digallium pentatelluride (Ga2Te5) (space group P-1) was studied in r2SCAN+D3(BJ), where its volume equals 32.1 Å³/atom.
Within r2SCAN, YPdAs (space group Pnma) is found to have a volume of 19.2 Å³/atom.
GdCoSi3 (space group Fmm2) was studied in PBEsol, where its volume equals 15.4 Å³/atom.
Within r2SCAN+D3(BJ), ScPd2Ga (space group P63/mmc) is found to have a volume of 16.7 Å³/atom. In experiments on ScPd2Ga (Fm-3m), the volume is 15.97 Å³/atom (diffraction).